{"formula": "tetragonal Ga₂AlAs₃", "sg": "I4̄m2, No. 119", "xc": "PBEsol", "volume [Å³/atom]": 22.8}
{"formula": "cubic Ag2O", "sg": "Pn-3m", "xc": "WC", "volume [Å³/atom]": 17.7, "observed": "volume 17.98 Å³/atom (diffraction)"}
{"formula": "tetragonal TiWAl₆", "sg": "P4/mmm, No. 123", "xc": "r2SCAN", "volume [Å³/atom]": 15.1}
{"formula": "Ag", "sg": "Fm-3m", "xc": "PBE", "volume [Å³/atom]": 17.8, "observed": "volume 17.05 Å³/atom (293 K, diffraction)"}
{"formula": "zincblende ZnS", "case": "ε_[001] = -1.5%, uniaxial", "xc": "LDA", "volume [Å³/atom]": 18.4, "observed": "unstrained ZnS (F-43m): volume 19.78 Å³/atom (diffraction)"}
{"formula": "cubic perovskite CsCaF₃", "sg": "Pm3̄m, No. 221", "case": "at a pressure of 2 GPa", "xc": "LDA", "volume [Å³/atom]": 16.9}
{"formula": "CsCl-type TiFe", "xc": "PBEsol", "volume [Å³/atom]": 12.4, "observed": "volume 13.18 Å³/atom (diffraction)"}
{"formula": "zincblende BP", "case": "(001) in-plane biaxial strain of -3%", "xc": "PET-OMat-S (machine-learned potential)", "volume [Å³/atom]": 11.2, "observed": "unstrained BP (F-43m): volume 11.68 Å³/atom (diffraction)"}
{"formula": "rhombohedral BAlN₂", "sg": "R3m, No. 160", "xc": "PBEsol", "volume [Å³/atom]": 8.2}
{"formula": "bcc Na", "xc": "PBE", "volume [Å³/atom]": 36.3, "observed": "volume 37.98 Å³/atom (78 K, diffraction)"}
{"formula": "tetragonal NaAlSi", "sg": "P4/nmm, No. 129", "case": "at a pressure of 2 GPa", "xc": "PBEsol", "volume [Å³/atom]": 19.6, "observed": "NaAlSi (P4/nmm) at ambient pressure: volume 21.03 Å³/atom (diffraction)"}
{"formula": "fluorite-type LaH₂", "sg": "Fm3̄m, No. 225", "xc": "PET-MAD-S 1.6 (machine-learned potential)", "volume [Å³/atom]": 15.2, "observed": "volume 15.09 Å³/atom (diffraction)"}
{"formula": "tetragonal SrC2", "sg": "I4/mmm", "xc": "PBE", "volume [Å³/atom]": 19.3, "observed": "volume 19.09 Å³/atom (diffraction)"}
{"formula": "rock-salt LaS", "sg": "Fm-3m", "case": "+2% biaxial strain in the (001) plane", "xc": "PET-MAD-S 1.6 (machine-learned potential)", "volume [Å³/atom]": 26.4, "observed": "unstrained LaS (Fm-3m): volume 25.08 Å³/atom (diffraction)"}
{"formula": "cubic LiInSi", "sg": "F4̄3m, No. 216", "xc": "LAK", "volume [Å³/atom]": 20.9}
{"formula": "L12 Pd₃Ti", "xc": "PBE", "volume [Å³/atom]": 15.1, "observed": "volume 13.94 Å³/atom (diffraction)"}